Simulation summary

Q: What does PBEsol give for Mn3S2Te2Zn in Pm?
A: The cell volume per atom is 22.9 A^3/atom.

In the lab, MgTe (P63mc) shows a volume of 32.42 Å³/atom (diffraction).
Q: What does LDA give for MgTe in F-43m?
A: The cell volume per atom is 32.5 A^3/atom.